1. orthorhombic Mo15Sr (space group #65), intermediate defect pair: DFT-r2SCAN d_min(Sr–Sr) 4.491 angstrom
2. Pt3Al (space group P4/mbm), Fe substituting for Al, 1 in 8: DFT-HSE06 density of states within about 0.4 eV of the Fermi energy 0.423 states/eV per atom, spin polarization near the Fermi level -2.16 %, cell spin magnetic moment 5.843 μ_B, maximum atom-resolved spin moment 3.891 μ_B
3. tetragonal Cu5Rh4 (space group #139), V_Cu^0 center (next to 4 Cu and 8 Rh), in the rhodium-rich limit, using a cell of 27 atoms: r2SCAN+rVV10+SOC E_form 1.58 eV
4. orthorhombic Mo2Se8TiW (space group #25), Mo_i^0 center, 24-atom cell, μ_i = μ_i(pure element): DFT-HSE06 (remark: doubtful: it includes the strain energy of another functional's geometry) E_form 2.76 eV
5. In3Al3B2N8 (space group Cmm2), Pb substituting for In (site 2 of 2), 1 in 6: DFT (LDA) (remark: doubtful) cell spin magnetic moment 0.490 μ_B, maximum atom-resolved spin moment 0.086 μ_B
6. orthorhombic In3Ir (space group #63): DFT-r2SCAN cell length a 3.999 angstrom, cell length b 9.610 angstrom, c-axis length 8.707 angstrom
7. Zr2NbAu (space group P4/mmm), (110) surface, 7.3 Å film: DFT-r2SCAN work function φ 4.08 eV
8. orthorhombic O8TiV3 (space group #21): AM05 magnetic moment 0.25 μB/atom
9. hexagonal Ga2RuSc3Zn3 (space group #189): HISS V/N 17.5 A^3/atom
10. monoclinic GeSi9Sn4 (space group #8), O_i^0 center, periodic cell with 42 atoms: OFR2 (remark: doubtful: a reported test of magnetic order or of stability may not show what is said of it) density of states within about 0.4 eV of the Fermi energy 0.122 states/eV per atom
11. tetragonal GePt2SrZn (space group #119): PET-OMAD-S (machine-learned potential) ΔH_f -0.70 eV/atom
12. LaNiSiN (space group P4/nmm): DFT-HSE06 calculated E_gap 0.00 eV
13. trigonal Al2Ga2LaY (space group #164), (11-20) surface plane, thickness t = 8.6 Å: DFT-r2SCAN avg. NN distance r_NN 2.713 angstrom, slab thickness between the outermost nuclei 6.664 angstrom, minimum interatomic distance 2.468 angstrom
14. hexagonal caesium nickel bromide (space group #194): DFT-HSE06 cell length a 7.667 angstrom, c-axis length 6.339 angstrom, density ρ 4.439 g/cc, avg. NN distance r_NN 2.825 angstrom, minimum interatomic distance 2.571 angstrom [experiment: a = 7.431, c = 6.202 Å (100 K, diffraction)]
15. trigonal ordered Si0.5Ge0.25Sn0.25 (space group #164), As_Ge center, substitution level 1/8: DFT-PBEsol density of states within about 0.4 eV of the Fermi energy 0.158 states/eV per atom
16. Y4Sc3GaC4O4 (space group Pm): SevenNet-0 (machine-learned potential) ΔH_f -1.72 eV/atom